Simulation summary

1. TaPd (space group P4/nmm): r2SCAN meta-GGA root-mean-square band velocity at EF 5.62 10⁵ m/s
2. BiSbTeSe2 (space group P2_1/m): r²SCAN+rVV10 low-frequency dielectric constant 82.8 [measured: BiSbTeSe2 (alloy, R-3m): static permittivity 200 (in the basal plane, Drude-Lorentz fit of far-infrared reflectivity)]
3. Zr2SiSb3 (space group P21/m): DFT (PBEsol) transport spin polarisation Pt (negative for minority spin) 0.0 %, maximum-to-median ratio of the three principal plasma frequencies 1.1
4. K2BaSnTe4 (space group I-42m): G0W0@r²SCAN (with r²SCAN's spin-orbit coupling added) theoretical min. direct gap (G0W0, incl. SOC) 2.02 eV, theoretical G₀W₀+SOC gap difference Eg(direct) − Eg(fundamental) 0.04 eV
5. Li2SrAl4 (space group R-3m): r2SCAN meta-GGA ρ(300 K) for 8 nm × 8 nm wire from r2SCAN 48.4 micro-ohm cm
6. CaBiI2 (space group R-3m): HSE06 hybrid DFT theoretical minimum direct band gap 1.17 eV
7. lanthanum trihydride (LaH3) (space group P6_3cm), temperature: 300, bands: hse06, carriers: holes, doping: 19: AMSET without the carriers' screening of phonons (r²SCAN's bands fitted to HSE06's, with spin-orbit coupling) Seebeck coefficient calculated with AMSET at room temperature and a hole concentration of 10¹⁹ cm⁻³ 175 uV/K
8. RbGaSe2 (space group C2): r2SCAN meta-GGA mean atomic volume 30.4 Å3/atom